Calculated properties

fcc Pt by PET-OMAD-S (machine-learned potential) → shear modulus (Hill average) 39.67 GPa, Young's modulus (Hill average) 113.3 GPa, elastic constant C11 296.9 GPa, elastic constant C12 246.9 GPa, elastic constant C44 54.09 GPa, Poisson's ratio (Hill average) 0.428 [experiment: shear modulus = 60.9 GPa (annealed), Young's modulus = 167 GPa (polycrystal, drawn), C11 = 346.7 GPa (cubic, single crystal), C12 = 250 GPa (single crystal), C44 = 76.5 GPa (fcc), Poisson's ratio = 0.39 (fcc, 293 K)]
antiperovskite Ti3AlC, -2.25% (001) biaxial strain by r²SCAN+rVV10 → density of states within about 0.2 eV of the Fermi level 0.571 states/eV per atom, energy relative to the unstrained cell 18.79 meV/atom, mean in-plane stress, positive in tension -9.645 GPa
rhombohedral YOF (R-3m) by HSE06@PBE → theoretical band gap 6.84 eV [experiment: band gap = 7.2 eV (powder)]
zinc-blende BAs, uniaxially strained by +3.6% along [111] by GFN1-xTB (tight binding) → energy relative to the unstrained cell 17.20 meV/atom, uniaxial stress, positive in tension 11.42 GPa
rutile-type SiO2, at 4 GPa by non-SCC DFTB (tight binding) → volume 7.4 Å³ per atom [experiment: SiO2 (P42/mnm) at ambient pressure: volume = 7.75 Å³/atom (diffraction)]
Y4PS3 (Pm-3m) by GGA-PBEsol → bulk modulus 101 GPa
D019 Ti3Sn by r²SCAN+SOC → density of states within about 0.2 eV of the Fermi level 0.970 states/eV per atom
Zn4Te3O (P-43m) by GGA-PBEsol (remark: doubtful) → density of states within about 0.4 eV of the Fermi level 0.153 states/eV per atom
B2 CsCl, at 1.5 GPa by HSE06 hybrid DFT → theoretical band gap 6.52 eV [experiment: CsCl (Pm-3m) at ambient pressure: band gap = 8.3 eV]
hexagonal NbB2 by PET-OMAD-S (machine-learned potential) → elastic constant C44 219.6 GPa, Poisson's ratio (Hill average) 0.207, longitudinal speed of sound in a polycrystal 8.462 km/s, transverse speed of sound in a polycrystal 5.145 km/s, elastic Debye temperature 810.3 K [experiment: Debye temperature = 617 K (calorimetric, low-temperature heat capacity)]
GaBP2 (P-4m2) by r²SCAN+D3(BJ) → mean electron effective mass 0.25 electron masses
AlBN2 (P-4m2) by GGA-PBEsol → bulk modulus 267 GPa